Simulation summary

PBEsol predicts that tetragonal MgLa₂Y in P4mm, No. 99 has an elastic Debye temperature of 211.0 K.
PBEsol predicts that tetragonal MgRh₂CuB in P4/mmm, No. 123 has a formation energy of -0.34 eV/atom.
SG4 predicts that cubic PtAlSi in F4̄3m, No. 216 has a density of states within about 0.2 eV of the Fermi level of 0.324 states/eV per atom, a mean Fermi velocity of 9.350 10⁵ m/s, a shear modulus (Hill average) of 39.15 GPa, a Young's modulus (Hill average) of 108.8 GPa, an elastic constant C11 of 197.4 GPa and an elastic constant C12 of 147.5 GPa.
HSE06 predicts that TiGa in P4/mmm (remark: doubtful) has a density of states within about 0.2 eV of the Fermi level of 0.515 states/eV per atom.
HSE06+BSE predicts that SnHf3O8 in Immm has a refractive index at 589 nm with excitons of 2.054.
TM gives hexagonal HfTaB₄ in P6/mmm, No. 191 a density of states within about 0.2 eV of the Fermi level of 0.212 states/eV per atom.
EV93 gives trigonal NaRhSe₂ in P3̄m1, No. 164 an electron effective mass of 0.33 m_e.
PBEsol gives tetragonal ZnNi₂AuN in P4/mmm, No. 123 a resistivity at 300 K of 47.1 μΩ cm.
optB86b-vdW gives tetragonal Ni₄CuAl₃ in P4/mmm, No. 123 a density of states within about 0.2 eV of the Fermi level of 0.468 states/eV per atom.
HSE06 gives orthorhombic V₄CuGa in Cmmm, No. 65 a computed band gap of 0.00 eV.
DD-RSH-CAM gives trigonal CrCdGaF₆ in P312, No. 149 a largest spin moment on one atom of 2.928 μB.
HSE06 gives tetragonal Cs₂ZnSiTe₄ in I4̄2m, No. 121 a volume of 37.9 Å³/atom.
When HgBr2 (Cmc21) is measured, the band gap is 3.5 eV (end member of Hg(BrxI1-x)2). HSE06 gives HgBr2 in P3m1 a computed smallest direct gap of 2.424 eV.
SG4 gives ZrWAg in P4/nmm a density of states within about 0.2 eV of the Fermi level of 0.588 states/eV per atom.
PBEsol gives orthorhombic PbMg₃SeTe₃ in Pmm2, No. 25 a formation energy of -0.69 eV/atom.
r2SCAN predicts that orthorhombic Ti₃Nb₃Si₄ in Amm2, No. 38 has a volume of 15.5 Å³/atom.
PBEsol gives orthorhombic GaAl₄As₄Sb in Imm2, No. 44 a lowest optical phonon at the zone centre (negative if imaginary) of 54.20 cm⁻¹.
PET-OMat-S (machine-learned potential) gives Nb3V2Fe in P2/m a volume of 15.3 Å³/atom.
r2SCAN gives orthorhombic CdLiVO₄ in Cmcm, No. 63 (at 5 GPa) a lattice constant a of 5.885 Å, a lattice constant b of 8.765 Å, a lattice constant c of 6.354 Å, a density of 4.748 g/cm³, a mean distance to the nearest neighbour of 1.812 Å and a mean distance from the Cd site to its 6 nearest neighbours of 2.255 Å.
HISS gives rhombohedral BaBiO₃ in R3̄, No. 148 a computed band gap of 1.51 eV.
BEEF-vdW gives orthorhombic BeCu₂Br₂Cl₂ in Fmm2, No. 42 an energy of mixing from BeCu2Cl4 and BeCu2Br4 in the I-42m structure of 1.954 meV/atom.
r2SCAN predicts that monoclinic HfZr₂TiO₈ in Pm, No. 6 (+3% biaxial strain in the (001) plane) has a lowest optical phonon at the zone centre (negative if imaginary) of -161.2 cm⁻¹, a mean electronic relative permittivity of 3.186 and a long-wavelength refractive index (mean over directions) of 1.785.
LDA gives YInSe2 in R3m an electron effective mass of 0.42 m_e.
vdW-DF3-opt2 gives orthorhombic CsAuCaTe₂ in Cmme, No. 67 a formation energy of -1.00 eV/atom.
MS-B86bl predicts that tetragonal Pd₂AgAl in P4/mmm, No. 123 has a computed band gap of 0.00 eV.
When MgZnO2 (alloy, P63mc) is measured, the band gap is 4.5 eV (film). HSE06 gives rhombohedral MgZnO₂ in R3m, No. 160 (-1.5% uniaxial strain along [11-20]) a computed band gap of 3.36 eV.
As measured, Al0.40In0.60N (alloy, P63mc) has an optical gap of 2.3 eV (film, 298 K, apparent gap, high residual carrier concentration, optical transmittance). HSE06 gives orthorhombic Al₂In₃N₅ in Imm2, No. 44 a computed smallest direct gap of 1.789 eV.
r2SCAN predicts that rhombohedral HgMg₂S₂Se in R3m, No. 160 has a computed band gap of 1.14 eV.
LDA predicts that tetragonal FeAu₂Cu in P4/mmm, No. 123 (remark: doubtful: it includes the strain energy of another functional's geometry) has a formation energy of 0.11 eV/atom.
GW (G0W0 from r2SCAN) predicts that MgHgS2 in P3m1 has a computed smallest direct gap of 1.820 eV.
r2SCAN-L predicts that orthorhombic HfTi₂N in Cmmm, No. 65 has a volume of 14.8 Å³/atom.
HSE06 predicts that MgPt3In2 in P-3m1 has a computed band gap of 0.00 eV.